{"compound": "GdAu₄B", "space_group": "No. 191", "method": "PBE+U", "largest local magnetic moment (spin contribution) [Bohr magnetons]": 7.010}
{"compound": "CoRhF₅", "space_group": "No. 15", "method": "r2SCAN", "largest local magnetic moment (spin contribution) [Bohr magnetons]": 2.760}
{"compound": "Ta₃Fe₈Al", "space_group": "No. 156", "method": "PBE", "largest local magnetic moment (spin contribution) [Bohr magnetons]": 1.640}
{"compound": "AuFeV₂O₇", "space_group": "No. 5", "method": "r2SCAN", "largest local magnetic moment (spin contribution) [Bohr magnetons]": 4.102}
{"compound": "La4Mn3O10", "space_group": "I4/mmm", "method": "PBE+U", "largest local magnetic moment (spin contribution) [Bohr magnetons]": 4.220}
{"compound": "Li2Co12P7", "space_group": "P-6", "method": "PBE", "largest local magnetic moment (spin contribution) [Bohr magnetons]": 0.000}
{"compound": "sarcopside-type Ni₃P₂O₈", "space_group": "No. 14", "system": "pressure: 6 GPa", "method": "LDA+U", "largest local magnetic moment (spin contribution) [Bohr magnetons]": 1.722}
{"compound": "Sr₅V₂SbO₁₀", "space_group": "No. 8", "method": "r2SCAN", "largest local magnetic moment (spin contribution) [Bohr magnetons]": 1.620}
{"compound": "Cu2SeSO8", "space_group": "Amm2", "system": "-3% biaxial strain in the (001) plane", "method": "PBEsol", "largest local magnetic moment (spin contribution) [Bohr magnetons]": 0.645, "strain energy [meV atom⁻¹]": 10.45, "average in-plane normal stress (+ tensile, − compressive) [GPa]": -4.625}
{"compound": "SrFeO₂", "space_group": "No. 123", "system": "FM ordering", "expt.": "SrFeO2 (P4/mmm): ordered moment 3.6 μB (for Fe, 10 K, neutron powder diffraction)", "method": "HSE06", "largest local magnetic moment (spin contribution) [Bohr magnetons]": 3.569}
{"compound": "EuMn₂Sb₂", "space_group": "No. 156", "system": "pressure: 6 GPa", "method": "r2SCAN", "largest local magnetic moment (spin contribution) [Bohr magnetons]": 6.794}
{"compound": "BaCoV₃O₈", "space_group": "No. 166", "method": "PBE+U", "largest local magnetic moment (spin contribution) [Bohr magnetons]": 2.680}